Simulation summary

| Compound | Space group | Case | Theory | Remark | Highest phonon wavenumber at q = 0 (without LO–TO splitting) [cm^-1] | expt. |
|---|---|---|---|---|---|---|
| rock-salt RbH | Fm-3m, cubic | (001) plane strained biaxially by +0.75% | vdW-DF-cx | without LO-TO splitting | 441 | - |
| KBiO3 | Pm-3m | on the lattice of KNbO3 | PBE | without LO-TO splitting | 774 | - |
| Cu1 In4 Pd1 | I422, tetragonal | - | PET-OMat-S (machine-learned potential) | without LO-TO splitting | 177 | - |
| β-tin Si | I41/amd, tetragonal | +4.5% uniaxial deformation along [110], cell otherwise fixed | MACE-MPA-0 (machine-learned potential) | without LO-TO splitting | 217 | unstrained Si (Fd-3m): highest zone-centre phonon 520.9 cm⁻¹ (Raman) |
| Pd5 Zr1 | F-43m, cubic | - | PET-OMat-S (machine-learned potential) | without LO-TO splitting | 331 | - |
| O8 Ru1 Ti1 W2 | Cm, monoclinic | - | MACE-MPA-0 (machine-learned potential) | without LO-TO splitting | 604 | - |
| Cl3 Hg1 Sr1 | R3c, rhombohedral | - | PBEsol | without LO-TO splitting | 201 | - |
| Co1 Si1 Ti1 | P-62m, hexagonal | biaxially strained by +1% in the (0001) plane, cell otherwise fixed | PBE | without LO-TO splitting | 423 | - |